At the PBEsol level, LaScCu₄ (No. 191) shows an atomic volume of 17 Å^3/atom.

According to PET-OMat-S+D3(BJ) (machine-learned potential), C₇NH₃Se (No. 1) has an atomic volume of 11 Å^3/atom.

According to HSE06, Ag₂GeS₃ (No. 9) has an atomic volume of 23 Å^3/atom. In experiments on Ag2GeS3 (Cmc21), the volume is 22.06 Å³/atom (diffraction).

According to EAM (force field), NiAg₂Cu₄ (No. 107) (remark: doubtful: it relaxed to a cell whose proportions differ from the given one's by over 8%) has an atomic volume of 14 Å^3/atom.

At the PBEsol level, NaCNS (No. 62) shows an atomic volume of 19 Å^3/atom. As measured, it has a volume of 19.36 Å³/atom (diffraction).

At the r2SCAN+D3(BJ) level, HfTiSSe₃ (No. 6) shows an atomic volume of 23 Å^3/atom.

According to PBEsol, V2Fe4Ni5Pt (I4mm) has an atomic volume of 11 Å^3/atom.

At the HSEsol level, Nb₂Pt₂Ag₅Pd₃ (No. 8) shows an atomic volume of 16 Å^3/atom.

At the MACE-MPA-0 (machine-learned potential) level, Li₃Ba₃SbBi₂ (No. 189) shows an atomic volume of 33 Å^3/atom.

According to HSE06, NaLi₄NBr₂ (No. 166) has an atomic volume of 17 Å^3/atom.

According to r2SCAN, Pt₂AuZn (No. 123) has an atomic volume of 15 Å^3/atom.

At the HSE06 level, RuSbS (No. 4) shows an atomic volume of 18 Å^3/atom.

According to r2SCAN, IrB (iridium monoboride) (No. 187) has an atomic volume of 11 Å^3/atom.

At the PBEsol level, Nb2Mn2FeAl (Cmcm) shows an atomic volume of 13 Å^3/atom.

At the PET-OMAD-S (machine-learned potential) level, Cs₂ZnCdAs₂ (No. 115) shows an atomic volume of 29 Å^3/atom.

According to PBEsol, Ni₃AuSn₂Bi (No. 1) has an atomic volume of 18 Å^3/atom.

According to r2SCAN, PrAu₂In (No. 225) has an atomic volume of 22 Å^3/atom. Measurements on PrAu2In (Fm-3m) find a volume of 21.95 Å³/atom (diffraction).

At the PBEsol level, MnNi₅Al₂ (No. 139) shows an atomic volume of 11 Å^3/atom.

According to r2SCAN, Ti₂Zn₅Si (No. 55) has an atomic volume of 14 Å^3/atom.

According to PBEsol, CaAg₂GeS₄ (No. 23) has an atomic volume of 21 Å^3/atom.

At the r2SCAN level, YRuSb₂ (No. 129) shows an atomic volume of 23 Å^3/atom.

At the r2SCAN level, Ca3Mg6Sb2PAs3 (P31m) shows an atomic volume of 25 Å^3/atom.

According to r2SCAN, LiLuNiGe (No. 216) has an atomic volume of 15 Å^3/atom.

According to BEEF-vdW, Cd₄Zr₃ScBi₄ (No. 121) has an atomic volume of 27 Å^3/atom.